DFT results

Q: What does DFT-r2SCAN give for Ba6SnPb2Ge3 [C2]?
A: The volume is 37 Å³ per atom.

Q: What does HSE12s give for Zn5S4Te [P3m1] (uniaxial strain ε = -1% along [1-100])?
A: The volume is 22 Å³ per atom.

Q: What does PET-MAD-S 1.6 (machine-learned potential) give for K2SnBr4 [C2/m]?
A: The volume is 35 Å³ per atom.

Task: estimate the DFT-r2SCAN result for Sr6SeSTe4 [C2/m].
Answer: volume 35 Å³ per atom

Q: What does DFT-HSE06 give for Pb3CdS2Se2 [R-3m]?
A: The volume is 26 Å³ per atom.

Q: What does DFT-HSE06 give for Mn2PdGe [P4/mmm]?
A: The volume is 16 Å³ per atom.

Q: What does BEEF-vdW give for SnGeSSe3 [P3m1]?
A: The volume is 27 Å³ per atom.

Task: estimate the DFT-r2SCAN result for BaSrCl4 [P4/mmm] (superlattice, 1/1 stacking).
Answer: volume 31 Å³ per atom

Task: estimate the DFT (LDA) result for hcp Co [P63/mmc].
Answer: volume 10 Å³ per atom
Experimentally, it has a volume of 11.07 Å³/atom (diffraction).

Q: What does vdW-DF-C09 give for Ru2Al3 [I4/mmm]?
A: The volume is 14 Å³ per atom.

Task: estimate the DFT-HSE06 result for NiAs-type ScTe (uniaxial strain ε = -1.5% along [11-20]).
Answer: volume 25 Å³ per atom

Q: What does PET-MAD-S 1.6 (machine-learned potential) give for Y2ScPt6Pd3 [C2/m] ((010) in-plane biaxial strain of -1.5%)?
A: The volume is 17 Å³ per atom.